Calculated properties

| formula | space group | theory | result | experimental value |
|---|---|---|---|---|
| Cl8 Ga2 Ni1 | C2/c | r2SCAN+U+rVV10 | elastic modulus c46 -3.7 GPa | - |
| O9 Ta2 Th2 | C2221 | r2SCAN + spin-orbit coupling | valence-band spin-splitting energy 5 meV; spin splitting Δ_CB 13 meV; conduction-band spin-splitting coefficient α 0.11 eV Å | - |
| B4 Mg1 Ta1 | P6/mmm | r2SCAN | magnesium electric field gradient (V_zz) 0.33 ×10²¹ V/m²; Mg quadrupolar asymmetry parameter η_Q 0.00; Mg quadrupolar coupling constant C_Q (absolute value) 1.57 MHz; max. NQR freq. (Mg) 0.470 MHz; tantalum electric field gradient (V_zz) 7.90 ×10²¹ V/m²; Ta quadrupolar asymmetry parameter η_Q 0.00 | - |
| Cl9 Cs3 V2 | P63/mmc | r2SCAN+U+rVV10 | mean Cs Bader volume 35.6 Å^3; mean V Bader volume 9.3 Å^3; mean Cl Bader volume 30.1 Å^3 | - |
| Cl2 Cs1 I1 | R-3m | r2SCAN+rVV10 shifted to the HSE06 gap | long-wavelength refractive index 1.93; electronic part of the relative permittivity (ε_el) 3.74; refractive index at a wavelength of 589 nm 2.00; double refraction at long wavelengths 0.634; refractive-index anisotropy at 589 nm 0.741; direct-transition absorption onset at α = 1 × 10⁴ cm⁻¹ 3.60 eV | refractive index 1.611 (at 589 nm, in the basal plane, grain immersion in white light) |
| O25 P1 Ta9 | I-4 | r2SCAN | V/N 13.3 Å^3/atom | - |
| In1 Pt4 Sn3 Y2 | P-4m2 | r2SCAN | avg. Bader charge (Y) 1.82 e; avg. Bader charge (Pt) -1.40 e; avg. Bader charge (In) 0.53 e; avg. Bader charge (Sn) 0.47 e | - |
| Ba2Ga2Ge2P | C2/m | r2SCAN | ω_p 2.95 eV; Fermi velocity v_F (rms) 6.32 ×10⁵ m/s; ρ_0 × λ 40.1 ×10⁻¹⁶ Ω m²; minimum plasma frequency 1.23 eV; ω_p,max 4.73 eV; resistivity–mean free path product along the best axis 17.1 ×10⁻¹⁶ Ω m² | - |